How well do first-principles methods describe SrGaSn (P63/mmc)?

Lattice constant c
- calculated, PBEsol: 18.3 Å
- calculated, r²SCAN: 18.93 Å
- measured: 18.664 Å (diffraction)

Volume
- calculated, r²SCAN: 28.42 Å³/atom
- calculated, vdW-DF-C09: 27.82 Å³/atom
- calculated, MACE-MPA-0 (machine-learned potential): 28.44 Å³/atom
- calculated, PBEsol: 27.45 Å³/atom
- calculated, rev-vdW-DF2: 28.24 Å³/atom
- calculated, PBE: 29.06 Å³/atom
- calculated, r²SCAN+rVV10: 27.94 Å³/atom
- measured: 27.91 Å³/atom (diffraction)

Lattice constant a
- calculated, r²SCAN: 4.562 Å
- calculated, PBEsol: 4.56 Å
- measured: 4.552 Å (diffraction)